Calculated properties

## tetragonal Li8O3S (P-42m)
PBEsol results
V/N: 14 Å³/atom

## orthorhombic Ag4Cu3Al (Pmm2)
r2SCAN results
longest Ag–neighbour distance in the first coordination sphere: 2.867 Å

## WSiC2 (P3m1)
SevenNet-0 (machine-learned potential) results
elastic stiffness coefficient c44: 8.65 GPa

## orthorhombic Au3NiSn4 (Pmma)
MACE-MPA-0 (machine-learned potential) results
lowest q = 0 optical phonon frequency ν_opt (minus sign if imaginary): 20.19 cm^-1

## orthorhombic ordered Ta0.5Nb0.5N (Imm2)
PBE results
me*: 0.47 m0

## orthorhombic Cs2Pb2Br3I3 (Pmmm)
SevenNet-0 (machine-learned potential) results
K0: 19 GPa

## beta-MoSi2
WC results
elastic stiffness coefficient c44: 144.0 GPa
isotropic Poisson ratio (VRH): 0.205
polycrystalline P-wave velocity: 8.182 km/s
transverse acoustic velocity vT in polycrystalline form: 4.984 km/s
Debye temperature from elastic wave velocities: 690.1 K
measured: MoSi2 (I4/mmm): Poisson's ratio 0.15 (single crystal, ultrasonic pulse echo at room temperature), Debye temperature 684 K

## NbSiC2 (P63mc)
PBE results
mean density of states in a window of roughly ±0.2 eV centred on EF: 0.414 states/eV per atom

## cubic RbTe2O6 (Fd-3m)
SevenNet-0 (machine-learned potential) results
V/N: 16 Å³/atom

## rock-salt HfC (Fm-3m), +1.12% shear strain between [001] and [110]
LDA results
average distance from each atom to its closest neighbor: 2.289 Å
distance from hafnium to the closest atom in its first coordination shell: 2.289 Å
longest Hf–neighbour distance in the first coordination sphere: 2.289 Å

## Al3In2N5 (R-3m)
PET-OMat-S (machine-learned potential) results
formation energy: -0.5 eV per atom

## monoclinic Na6ZnSn2 (C2/m), +3.6% biaxial strain in the (010) plane, other dimensions held
optB88-vdW results
mean density of states in a window of roughly ±0.2 eV centred on EF: 0.116 states/eV per atom

## InAl4P5 (R3m), -2% uniaxial strain along [0001]
PBEsol results
V/N: 21 Å³/atom

## trigonal YScGa2O6 (P-3m1), +3% biaxial strain in the (10-10) plane, other dimensions held
r2SCAN results
calculated E_gap: 2.9 eV

## HfZrC2 (R-3m), -1.2% biaxial strain in the (0001) plane
SevenNet-0 (machine-learned potential) results
V/N: 13 Å³/atom

## orthorhombic ordered NbAs0.5P0.5 (Imm2), -2.25% biaxial strain in the (001) plane, other dimensions held
WC results
mean density of states in a window of roughly ±0.2 eV centred on EF: 0.180 states/eV per atom

## tetragonal Sn (P4/nmm)
LDA results
remark: doubtful: this method may have relaxed the cell to another structure than the given one
mean density of states in a window of roughly ±0.4 eV centred on EF: 0.524 states/eV per atom

## trigonal In2Ga2SSe3 (P3m1)
HSE06@PBE results
calculated lowest direct band-gap energy E_dir: 1.026 eV

## monoclinic YSc6InN8 (C2/m), at 12 GPa
PET-OMat-S (machine-learned potential) results
V/N: 11 Å³/atom

## trigonal ordered Cd0.5Zn0.5O (P3m1), +2% biaxial strain in the (0001) plane
MACE-MPA-0+D3(BJ) (machine-learned potential) results
remark: without LO-TO splitting
highest-frequency Γ mode without LO–TO splitting: 510 cm^-1

## trigonal NbSi5C3Ge3 (P3m1)
LDA results
calculated E_gap: 0.0 eV

## Zr2P2ClBr, free-standing 2D crystal, -2% biaxial strain in its plane
PBEsol results
average distance from each atom to its closest neighbor: 2.601 Å
thickness between the outermost atoms: 7.503 Å
distance from bromine to the closest atom in its first coordination shell: 2.831 Å
longest Br–neighbour distance in the first coordination sphere: 2.831 Å

## SnSSe, free-standing 2D crystal
PBEsol results
valence band maximum below the vacuum level: 6.1 eV

## trigonal W2MoCrN4 (P3m1), +2% biaxial strain in the (10-10) plane
revTPSS results
remark: doubtful
mean density of states in a window of roughly ±0.2 eV centred on EF: 0.470 states/eV per atom

## orthorhombic ZrTi2V2N5 (Immm), +1% biaxial strain in the (001) plane
SevenNet-l3i5 (machine-learned potential) results
E_strained − E_unstrained: 2.596 meV atom⁻¹
direction-averaged in-plane stress σip (positive for tension): 4.160 GPa

## trigonal Al3NPAs (P3m1)
PET-OMat-S (machine-learned potential) results
V/N: 18 Å³/atom

## B2 TiFe
AM05 results
remark: without LO-TO splitting
highest-frequency Γ mode without LO–TO splitting: 255 cm^-1

## monoclinic ordered In0.75Ga0.25Se (Cm)
PBE+D3(BJ) results
lattice parameter along the a axis: 16.62 Å
b-axis length: 3.964 Å
cell parameter along the c axis: 6.884 Å
calculated density: 5.396 g/cm3
average distance from each atom to its closest neighbor: 2.586 Å
cell angle beta (conventional cell): 97.93 degrees

## Fe2Co2PdNi3 (Pmm2), +3% biaxial strain in the (001) plane
PBEsol results
net magnetization: 1.4 μB per atom

## triclinic Li2ZnTiH8 (P-1)
PBEsol results
remark: doubtful
harmonic mean of the directional hole effective masses: 1.240 m0

## Ca3Au8 (Im-3m), at 6 GPa
r2SCAN results
lattice parameter along the a axis: 9.705 Å
calculated density: 12.32 g/cm3
average distance from each atom to its closest neighbor: 2.815 Å
distance from calcium to the closest atom in its first coordination shell: 3.039 Å
longest Ca–neighbour distance in the first coordination sphere: 3.445 Å
relative change in volume ΔV/V0: -7.346 %

## cubic Ba4HfZr3O12 (Im-3m)
GLLB-SC results
remark: doubtful
harmonic mean of the directional hole effective masses: 2.081 m0